Computed values

PBEsol gives RhNi2Ag3 [P4/mmm] a cell volume per atom of 14 Å3/atom.
Measurements on unstrained AuSe (C2/m) find a volume of 23.02 Å³/atom (diffraction). HSE06+D3(BJ) gives β-AuSe [C2/m] (uniaxially strained by +1% along [001]) a cell volume per atom of 22 Å3/atom.
HISS predicts that Be2ZnCdSe4 [I-4] has a theoretical VBM–CBM gap of 3.7 eV.
In the lab, SrAl2H2 (P-3m1) shows a volume of 16.75 Å³/atom (diffraction). HSEsol gives SrAl2H2 [P-3m1] a cell volume per atom of 16 Å3/atom.
SOGGA predicts that NbPdS2 [R-3m] has a cell volume per atom of 17 Å3/atom.
HSE06 predicts that ordered KI1.5Br0.5 [C2/m] has a highest phonon frequency at q = 0 for the cell used in the calculation of 166.2 cm-1.
PBEsol predicts that KScGeBr3Cl3 [P1] has a bulk modulus B0 of 15 GPa.
HSE06 gives Mg2In2O5 [R3m] (uniaxially strained by +1.5% along [0001]) a theoretical minimum direct band gap of 3.129 eV.
HSE06 gives Gd3ZrO [P-4m2] (-1.5% uniaxial strain along [001]) a total magnetic moment per atom of 0.0 μB/atom.
r2SCAN gives YSc2 [R-3m] a theoretical VBM–CBM gap of 0.0 eV.
HISS gives CoCu [Pm-3m] (remark: doubtful; without LO-TO splitting) a highest phonon wavenumber at q = 0 (without LO–TO splitting) of 228 cm-1.
PET-OMat-S (machine-learned potential) gives Ta3Sc2Zn [P4/mmm] a GH of 24.65 GPa, a Young's modulus (Voigt–Reuss–Hill average) of 68.95 GPa, a C11 of 164.5 GPa, a C12 of 81.34 GPa, a C13 of 89.57 GPa and a C33 of 171.2 GPa.
r²SCAN+D3(BJ) gives As4S3O [P1] a wavenumber of the lowest-lying optical phonon at the Brillouin zone centre (negative if imaginary) of 53.82 cm-1.
r2SCAN gives Zn2Hg2SSeTe2 [Fmm2] a highest phonon frequency at q = 0 for the cell used in the calculation of 256.8 cm-1 and a ΔE_mix vs. I-42m Hg4SSeTe2 and I-42m Zn4SSeTe2 of 14.13 meV per atom.
r2SCAN gives CaTl2I4 [C2/m] (external pressure of 1 GPa) a static dielectric constant ε0 of 12.
PBEsol predicts that SrSb2Sc2O7 [R32] (remark: without LO-TO splitting) has a highest phonon wavenumber at q = 0 (without LO–TO splitting) of 802 cm-1.
PET-OMat-S (machine-learned potential) gives AuSnBi [P3m1] a cell volume per atom of 28 Å3/atom.
MACE-MPA-0+D3(BJ) (machine-learned potential) predicts that α-Bi2SeO5 has a wavenumber of the lowest-lying optical phonon at the Brillouin zone centre (negative if imaginary) of -37.37 cm-1.
HSE06 predicts that Ta2Pb [I4/mmm] has a mean density of states in a window of roughly ±0.2 eV centred on EF of 0.295 states/eV per atom and an average Fermi velocity of 6.202 10⁵ m/s.
PBEsol gives V6Pd2CuAu [Amm2] (uniaxially strained by -1% along [001]) (remark: without LO-TO splitting) a highest phonon wavenumber at q = 0 (without LO–TO splitting) of 318 cm-1.
r2SCAN gives MAX-phase Hf2AlC a cell volume per atom of 17 Å3/atom.
r2SCAN predicts that NbTiGe2 [P2/m] has a theoretical VBM–CBM gap of 0.0 eV.
r2SCAN predicts that BaCuIn5 [P4/mmm] has a cell volume per atom of 26 Å3/atom.
Experimentally, PdCu (Pm-3m) at ambient pressure has a volume of 13.34 Å³/atom (diffraction). SCAN gives B2 PdCu (external pressure of 16 GPa) a cell volume per atom of 12 Å3/atom.
optPBE-vdW predicts that Co3Si2 [R-3m] has an E_f of -0.3 eV atom⁻¹.
r²SCAN-L predicts that YMoN3 [Pmc21] has a hole effective mass (harmonic mean over directions) of 1.159 mₑ.
LDA gives Zr2AuAg [P4/mmm] a mean density of states in a window of roughly ±0.2 eV centred on EF of 1.006 states/eV per atom and an average Fermi velocity of 4.829 10⁵ m/s.
PET-MAD-S 1.6 (machine-learned potential) predicts that ZnCdSSe [Pmc21] has a cell volume per atom of 24 Å3/atom.
PBEsol gives Nb3TiC2N2 [Pmm2] (on the lattice of Nb3VC2N2) an electron-phonon resistivity at 300 K of 28 micro-ohm cm.
PBEsol gives Sr4SnGeO8 [C2/m] a bulk modulus B0 of 126 GPa.
vdW-DF2 predicts that HfZrMoCo [P4mm] (remark: doubtful: it includes the strain energy of another functional's geometry) has an E_f of -0.2 eV atom⁻¹.
r²SCAN+D3(BJ) gives Ba2Nb2O7 [C2/m] (remark: without LO-TO splitting) a highest phonon wavenumber at q = 0 (without LO–TO splitting) of 893 cm-1.